Simulation summary

formula; symmetry; case; functional; remark; result; measured
InGaAlPAs₂; #8; -; DFT (r2SCAN); -; "highest phonon frequency at q = 0 for the cell used in the calculation 416.1 cm⁻¹; energy of mixing ΔE_mix (reference states: Ga₂AlPAs₂ and In₂AlPAs₂, both in space group Cm) 2.663 meV/atom"; -
ScHf4; I4/m; -; PET-OMAD-S (machine-learned potential); -; formation energy per atom 0.05 eV/atom; -
TiTaGe; #129; -; mBEEF; -; density of states within about 0.2 eV of the Fermi energy 0.521 states/eV per atom; -
Tl2SiSe3; P-1; -; DFT (r2SCAN); -; "direction-averaged optical dielectric constant 6.886; isotropically averaged refractive index n(λ → ∞) 2.624"; -
HfZr₃Pd₆Ag₂; #107; -; DFT (PBEsol); -; formation energy per atom -0.66 eV/atom; -
Y₃Au₂; #65; -; DFT (PBEsol); -; atomic volume 25.7 Å3/atom; Y3Au2 (P4/mbm): volume 25.38 Å³/atom (293 K, diffraction)
Hf2N; Pnnm; -; r²SCAN+SOC; -; formation energy per atom -1.36 eV/atom; -
Mg₂CuGaSe₄; #121; -; DFT (r2SCAN); -; "elastic constant C33 79.86 GPa; elastic constant C44 29.54 GPa; Poisson's ratio (Hill) 0.328; polycrystalline P-wave velocity 4.507 km s⁻¹; polycrystalline transverse sound velocity 2.283 km s⁻¹; θ_D^el 264.2 K"; -
TaMo₅; #65; under 5 GPa; hybrid DFT (HSE06); -; theoretical bandgap 0.00 eV; -
antifluorite Be₂Si; -; -; DFT (r2SCAN); -; frequency of the lowest Γ-point optical mode (negative values denote imaginary frequencies) 370.4 cm⁻¹; -
ordered Sn₀.₂₅Ge₀.₇₅; #166; +1% axial strain in the [112̄0] direction; SevenNet-l3i5 (machine-learned potential); -; frequency of the lowest Γ-point optical mode (negative values denote imaginary frequencies) 33.67 cm⁻¹; -
MgScCoNi₃; #160; -; DFT (LDA); -; "density of states within about 0.4 eV of the Fermi energy 1.109 states/eV per atom; spin polarization near the Fermi level -25.10 %; largest single-site spin moment (m_max) 0.669 μ_B"; -
RbSnH₂; #5; lattice fixed to that of RbGeH₂; N12-SX; -; theoretical bandgap 2.65 eV; -
KAlSe₂; #122; -; DFT (LDA); -; formation energy per atom -1.11 eV/atom; -
TiCo2Ga; Fm-3m; +1.5% biaxial strain in the (001) plane; DFT (r2SCAN); -; atomic volume 12.3 Å3/atom; unstrained TiCo2Ga (Fm-3m): volume 12.50 Å³/atom (diffraction)
Sr2ZnO3; Immm; -; DFT (r2SCAN); -; "frequency of the lowest Γ-point optical mode (negative values denote imaginary frequencies) -201.6 cm⁻¹; direction-averaged optical dielectric constant 4.073; isotropically averaged refractive index n(λ → ∞) 2.018"; -
TiRh₂Al; #139; -; OFR2; -; atomic volume 13.9 Å3/atom; -
ordered Zr₀.₅Ti₀.₅Si₂; #38; -; LAK; -; atomic volume 15.7 Å3/atom; -
hexagonal CdTe; -; -; HSEsol; -; atomic volume 34.0 Å3/atom; CdTe (F-43m): volume 34.01 Å³/atom (diffraction)
Ca₂AlGaO₅; #8; -; LAK; doubtful: it includes the strain energy of another functional's geometry; formation energy per atom -3.00 eV/atom; -
LiCaCoH6; F-43m; +1% biaxial strain in the (110) plane; DFT (PBEsol); -; "strain-induced change in total energy 0.503 meV/atom; average of the two in-plane principal stresses (tension taken as positive) 0.956 GPa"; -
RhNiCu₂; #225; -; DFT (r2SCAN); -; "density of states within about 0.2 eV of the Fermi energy 1.180 states/eV per atom; average electron speed at the Fermi level 2.149 10⁵ m/s; spin polarization near the Fermi level -74.44 %; largest single-site spin moment (m_max) 0.718 μ_B; directionally averaged bare plasma frequency 4.986 eV; orientationally averaged ρλ figure of merit 8.199 10⁻¹⁶ Ω m²"; -
In4Sn3Pb; C222; -; DFT (PBEsol); -; formation energy per atom 0.00 eV/atom; -
Ba₂IrZnO₆; #225; -; PET-OMat-S (machine-learned potential); "not the ground state; without LO-TO splitting"; highest phonon wavenumber at q = 0 (without LO–TO splitting) 702 cm⁻¹; -